[r2SCAN+rVV10] YLa6I (P-6m2): largest atomic moment = 0.47 μB, magnetisation = 0.06 T, size of the spin polarisation at Fermi level = 2 %, lead of parallel spins over the best other order = 298 meV per magnetic atom
[r2SCAN+rVV10] Cs2HfO3 (Cmcm): net moment = 0.00 μB/atom
[r2SCAN+rVV10] KRbCs2I4 (P4/mmm): density = 4.31 g/cm³, energy above competing phases = 17 meV/atom, cohesive energy = 2.88 eV/atom
[a Pourbaix diagram (r2SCAN, with tabulated energies of ions and oxides)] Ca8Si19O40F12 (P1), pH: 7: driving force to decompose in water at pH 7 and 1.23 V = 0.13 eV per atom, share of its atoms other than O and H that dissolve or leave as gas at pH 7 and 1.23 V = 100 %, volume of the solids with oxygen that it turns into at pH 7 and 1.23 V, over its own = 0.0
[r2SCAN+D4] 1T-hafnium(IV) telluride (P-3m1): energy of formation = -0.99 eV/atom
[r2SCAN+rVV10] BaSbSe2F (P21/m): calculated least direct gap = 0.50 eV
[r2SCAN] RuFe2Ge (F-43m): net moment = 1.35 μB/atom
[r2SCAN] Th2GeAs (P4/mmm): calculated band gap = 0.00 eV